zircon-type CeVO4; rVV10; net magnetic moment μ: 0.2 μB per atom
Na5Al3F14 (P4/mnc, #128); rVV10; calculated energy band gap: 6.4 eV
1T-NiTe2; vdW-DF-cx; net magnetic moment μ: 0.0 μB per atom
Cs3Bi2Br9 (P-3m1, #164), on the r2SCAN+rVV10 structure; r2SCAN0; calculated lowest direct bandgap: 4.02 eV; vs experimental value: band gap = 2.5 eV
austenitic Ni2MnGa; DFT (PBE); E_f: -0.3 eV/atom; vs experimental value: formation enthalpy = -119.2 kJ/mol (298 K, direct reaction calorimetry)
CaWO4 (I41/a, #88), on the r2SCAN structure; RPA; cohesive energy per atom: 6.09 eV/atom
rock-salt SmS (Fm-3m, #225), 4f electrons in the valence; hybrid DFT (HSE06); cell parameter a: 5.983 Å; vs experimental value: a = 5.97 Å
Heusler Pd2TiIn; AM05; net magnetic moment μ: 0.0 μB per atom
antifluorite Li2Te (Fm-3m); vdW-DF-cx; cell parameter a: 6.508 Å; vs experimental value: a = 6.517 Å (antifluorite)
Ni2ZrSn (Fm-3m, #225); BLYP; cell parameter a: 6.414 Å; vs experimental value: a = 6.266 Å (diffraction)
α-Nb2C (Pnma, #62); revPBE; cell parameter a: 10.998 Å; b: 3.111 Å; c-axis length: 5.005 Å
AuBe5-type ZrNi5 (F-43m, #216); PBE+D3; Zr spin moment: 0.01 Bohr magnetons; Ni spin moment: 0.24 Bohr magnetons
rutile-type RuO2; vdW-DF2; E_f: -1.4 eV/atom; vs experimental value: formation enthalpy = -72.8 kcal/mol (298 K)
Nd3Ni13B2 (P6/mmm, #191); r2SCAN+rVV10; longitudinal elastic wave velocity: 5.56 km s⁻¹; transverse sound speed cT: 2.98 km s⁻¹; Debye temperature: 423 K; vs experimental value: Debye temperature = 285.9 K (calorimetric)
MgAgAs-type ErPdSb; DFT (r2SCAN) (remark: 4f levels left out); calculated energy band gap: 0.3 eV; vs experimental value: band gap = 0.28 eV (polycrystal, Arrhenius slope of high-temperature resistivity)
galenobismutite (PbBi2S4); r2SCAN+D4; polycrystalline shear modulus G: 20.3 GPa; tensile modulus (isotropic): 49.1 GPa; isotropic Poisson's ratio: 0.211; C11: 31.6 GPa; C12: 23.8 GPa; C13: -2.7 GPa
K2AgIn3Se6 (C2/c, #15), on the r2SCAN+rVV10 structure; hybrid DFT (HSE06); calculated lowest direct bandgap: 2.10 eV
alpha-SnSe; BLYP (remark: it relaxed far from the starting structure); C33: 9.8 GPa; C44: 11.4 GPa; C66: 0.9 GPa
Nb2CAs MAX phase; optB86b-vdW; longitudinal elastic wave velocity: 6.94 km s⁻¹; transverse sound speed cT: 3.98 km s⁻¹; Debye temperature: 539 K; vs experimental value: Debye temperature = 520 K (211 MAX phase, calorimetric)
YbCl2 (Pbca); DFT (r2SCAN); average volume per atom: 25 Å^3/atom; vs experimental value: volume = 25.61 Å³/atom (diffraction)
sulvanite Cu3NbSe4 (P-43m); PBE+D3; average volume per atom: 22 Å^3/atom
ThSi2-type USi2; MS2; average volume per atom: 17 Å^3/atom; vs experimental value: volume = 18.14 Å³/atom (diffraction)
zinc-blende MgS; vdW-DF3-opt2; average volume per atom: 23 Å^3/atom; vs experimental value: MgS (Fm-3m): volume = 17.61 Å³/atom (diffraction)
fergusonite LaNbO4 (C2/c, #15); r2SCANh (remark: of the electrons alone, at long wavelengths); refractive index (RI): 2.05; birefringence δ: 0.0883; vs experimental value: refractive index = 2.187 (fergusonite, single crystal, greatest principal value)
zircon-type YAsO4 (I41/amd); RPBE; calculated lowest direct bandgap: 3.81 eV
CuSe3Br (Pmna, #53); AM05; polycrystalline shear modulus G: 8.17 GPa; tensile modulus (isotropic): 21.1 GPa; isotropic Poisson's ratio: 0.292; C11: 68.9 GPa; C12: 8.9 GPa; C13: 15.6 GPa
Sr(N3)2 (Fddd); r2SCAN0; static εr: 6; vs experimental value: static permittivity = 8.3
corundum-type Mg4Ta2O9; HSE06+D3; optical permittivity ε_opt: 3.48
LiYF4 (I41/a); vdW-DF-cx; C33: 160 GPa; C44: 34.5 GPa; C66: 18.6 GPa; vs experimental value: C33 = 156 GPa (single crystal), C44 = 40.9 GPa (single crystal), C66 = 17.7 GPa (tetragonal, single crystal, 298 K)
RbAg2SbS4 (P3221); HSEsol; cell parameter a: 6.605 Å; c-axis length: 16.555 Å; vs experimental value: a = 6.63, c = 16.7 Å (diffraction)
full-Heusler Ni2NbGa; BEEF-vdW, with its ensemble's spread; E_f: -0.3 eV/atom
roaldite (Fe4N); AM05; cell parameter a: 3.677 Å; vs experimental value: a = 3.784 Å (γ')